Calculated properties

RbAg2RhF6 (R-3, No. 148) (+0.8% isotropic strain within the (11-20) plane) was studied in r²SCAN+D3(BJ)-ATM+SOC, where its E_strained − E_unstrained equals 0.260 meV/atom and its direction-averaged in-plane stress σip (positive for tension) equals 0.322 GPa.

MnCuGa (P63/mmc, No. 194) (+2.4% isotropic strain within the (11-20) plane) was studied in PBEsol+DMFT, where its largest long-lived d-shell local moment in the paramagnetic state equals 3.385 μ_B and its instantaneous d-shell moment (maximum over sites) equals 3.564 μ_B.

Pb3CdS4 (R-3m, No. 166) was studied in HSEsol+SOC, where its theoretical Eg^dir equals 0.673 eV.

Within PET-MAD-S 1.6+D3(BJ) (machine-learned potential), WMo2S2Se4 (Cm, No. 8) is found to have a softest optical mode frequency at q = 0 (negative if unstable) of 94.15 cm-1.

Ti2Rh (I4/mmm, No. 139) was studied in LDA, where its average DOS within approximately ±0.2 eV of the Fermi level equals 0.459 states/eV per atom and its average band velocity magnitude at EF equals 4.322 10⁵ m/s.

SbF3 (Ama2, No. 40) (2 GPa) was studied in r²SCAN+D3(BJ), where its cell volume per atom equals 14.6 A^3/atom. Experiment gives SbF3 (Ama2) at ambient pressure a volume of 16.76 Å³/atom (diffraction).

Y2GeSi2 (Immm, No. 71) was studied in PBEsol, where its average DOS within approximately ±0.2 eV of the Fermi level equals 0.288 states/eV per atom, its Hill-averaged shear modulus GH equals 56.98 GPa, its polycrystalline Young's modulus (Hill) equals 140.1 GPa, its ħω_p (directional average) equals 3.854 eV, its ρ0λ averaged over transport directions equals 22.96 10⁻¹⁶ Ω m² and its Hill-averaged Poisson ratio equals 0.229.

Within PBEsol, KTaO3 (Pm-3m, No. 221) (initialized in Pm-3m symmetry) is found to have a Hill-averaged Poisson ratio of 0.239, a longitudinal wave speed cL in a polycrystal of 7.325 km s⁻¹, an aggregate shear-wave velocity VS of 4.290 km s⁻¹ and a θD from the mean sound velocity of 606.9 K. Measurements on it find a Poisson's ratio of 0.27 and a Debye temperature of 311 K (single crystal).

KCoSe2 (R3m) was studied in r2SCAN, where its me* equals 0.45 m0.

Within r2SCAN, Nb2W2MoC5 (P3m1) is found to have a heat of formation of -0.23 eV/atom.

Zn2OS (Pmmn, No. 59) was studied in r2SCAN, where its cell volume per atom equals 13.5 A^3/atom.

Within r²SCAN+rVV10, BaIr2Ru (R3m, No. 160) is found to have a heat of formation of 0.11 eV/atom.

Within LDA, Bi4P2S3 (P-3m1, No. 164) (remark: doubtful) is found to have a harmonic mean of the directional hole effective masses of 0.268 m0.

Within HSE12, Zr2AlC (R3m, No. 160) is found to have a cell volume per atom of 17.2 A^3/atom.

Within PBEsol, Ti2AlSi (P4/mmm, No. 123) is found to have an average DOS within approximately ±0.2 eV of the Fermi level of 0.630 states/eV per atom, an average band velocity magnitude at EF of 4.914 10⁵ m/s, a Hill-averaged shear modulus GH of 83.41 GPa, a polycrystalline Young's modulus (Hill) of 208.3 GPa, a single-crystal elastic constant C11 of 199.1 GPa and a single-crystal elastic constant C12 of 115.3 GPa.

Within PBEsol, Ca2PtAu (Amm2) is found to have a softest optical mode frequency at q = 0 (negative if unstable) of 66.84 cm-1.